DFT results

Task: estimate the DFT (PBEsol) result for Ba1 La1 O6 P1 Pb1 (F-43m, cubic) (+2% biaxial strain in the (001) plane).
Answer: calculated smallest valence-to-conduction band gap at the same k-point 2.696 eV

Q: What does GFN1-xTB (tight binding) give for ordered W0.75Mo0.25Te0.25Se1.75 (Pm, monoclinic) (+3% biaxial strain in the (001) plane) (remark: doubtful: it relaxed to a cell whose proportions differ from the given one's by over 8%)?
A: The calculated band gap is 0.0 eV.

Task: estimate the MACE-MPA-0 (machine-learned potential) result for Pb2BiTaO6 (R-3) (remark: without LO-TO splitting).
Answer: highest optical phonon frequency at Γ 695 cm⁻¹

Q: What does DFT (PBE) give for O2 Ti1 (P3121, trigonal) (+0.5% uniaxial strain along [0001]) (remark: doubtful)?
A: The harmonic mean of the directional hole effective masses is 1.698 m_e.
In the lab, unstrained O2 Ti1 (anatase, I41/amd) shows a hole mass of 0.8 m_e (298 K).

Q: What does DFT (LDA) give for Cd6ZnS7 (I-4m2) (-3% biaxial strain in the (110) plane, other dimensions held)?
A: The electron effective mass m* is 0.13 m_e.

Task: estimate the r2SCAN0 result for Ge1 Sb1 Sc1 Se5 Sn1 (P3m1, trigonal) (-2% biaxial strain in the (0001) plane).
Answer: calculated smallest valence-to-conduction band gap at the same k-point 1.591 eV

Q: What does DFT (PBEsol) give for Al2 C4 Ti3 V3 (P3m1, trigonal)?
A: The mean density of states in a window of roughly ±0.4 eV centred on EF is 0.380 states/eV per atom.

Q: What does DFT (PBE) give for Al1 Mg6 Sn1 (P-6m2, hexagonal) (+2.25% biaxial strain in the (11-20) plane, other dimensions held)?
A: The avg. NN distance rNN is 3.113 Å, the d_min(Mg–first shell) is 3.081 Å and the longest Mg–neighbour distance in the first coordination sphere is 3.255 Å.

Q: What does DFT (PBEsol) give for a freestanding sheet of Se2 W1?
A: The EA is 3.5 eV.

Q: What does DFT (LDA) give for As1 Br1 Zn2 (P3m1, trigonal)?
A: The enthalpy of formation is -0.4 eV/atom.

Q: What does DFT (PBE) give for a freestanding sheet of Mo1 Te2 (+2.4% biaxial strain in its plane) (remark: without LO-TO splitting)?
A: The highest optical phonon frequency at Γ is 281 cm⁻¹.

Task: estimate the PET-OMat-S (machine-learned potential) result for ordered Ba0.5Sr0.5TiO3 (P4/mmm, tetragonal) (+0.75% uniaxial strain along [001]).
Answer: E_strain 0.512 meV/atom and uniaxial stress σ (positive in tension) 1.717 GPa

Task: estimate the GFN1-xTB (tight binding) result for ordered Ge0.25Si0.75C (R3m, rhombohedral) (at 20 GPa).
Answer: mean density of states in a window of roughly ±0.2 eV centred on EF 0.099 states/eV per atom

Q: What does PBE+U give for F5 V1 Zn1 (C2/c, monoclinic)?
A: The maximum atom-resolved spin moment is 1.900 μ_B.

Task: estimate the DFT (PBE) result for a freestanding sheet of Bi1 Sb3 Te6.
Answer: EA 3.9 eV

Q: What does SevenNet-l3i5 (machine-learned potential) give for Fe1 Li1 Mg14 O16 (P4/mmm, tetragonal)?
A: The atomic volume is 10 Å^3/atom.

Q: What does vdW-DF give for Hf2 Se6 Ti1 (R-3, rhombohedral) (-1.2% uniaxial strain along [11-20]) (remark: doubtful)?
A: The mean density of states in a window of roughly ±0.2 eV centred on EF is 0.104 states/eV per atom.

Task: estimate the DFT (PBE) result for Cu1 Ti2 W3 (C2, monoclinic).
Answer: mean density of states in a window of roughly ±0.2 eV centred on EF 1.045 states/eV per atom

Q: What does DFT (PBE) give for Pt1 Ru1 Si2 Zr1 (I-4m2, tetragonal)?
A: The mean density of states in a window of roughly ±0.2 eV centred on EF is 0.385 states/eV per atom, the Voigt–Reuss–Hill shear modulus is 92.75 GPa, the modulus of elasticity (Hill average) is 239.8 GPa, the elastic stiffness constant C11 is 310.0 GPa, the elastic stiffness constant C12 is 140.5 GPa and the elastic stiffness constant C13 is 123.8 GPa.

Task: estimate the PET-OMat-S (machine-learned potential) result for Mg2Cd3SeTe4 (Cm) (+1.5% uniaxial strain along [010]).
Answer: atomic volume 34 Å^3/atom

Task: estimate the DFT (PBE) result for Cs1 Cu1 F4 Li1 (P4/mmm, tetragonal).
Answer: density 3.968 g/cm³, avg. NN distance rNN 2.180 Å, unit cell dimension a 4.089 Å, lattice parameter c 6.993 Å and average nearest-neighbor distance at the 6-coordinate Cu site 2.013 Å

Q: What does DFT (PBE) give for Cd3 Pt3 Sb1 Sn1 (Pm, monoclinic)?
A: The unit cell dimension a is 6.681 Å, the length of lattice vector b is 3.789 Å, the lattice parameter c is 6.762 Å, the density is 11.30 g/cm³, the avg. NN distance rNN is 2.727 Å and the angle β between the conventional lattice vectors a and c is 92.84 °.

Task: estimate the GW (G₀W₀@LDA) result for 1T-SnSSe (-0.75% biaxial strain in the (0001) plane).
Answer: calculated band gap 1.1 eV
Measurements on SnSSe (alloy, P-3m1) find a band gap of 1.59 eV (nanostructure, diffuse reflectance).

Q: What does vdW-DF2 give for CdI2-type MgI2 (remark: without LO-TO splitting)?
A: The highest optical phonon frequency at Γ is 248 cm⁻¹.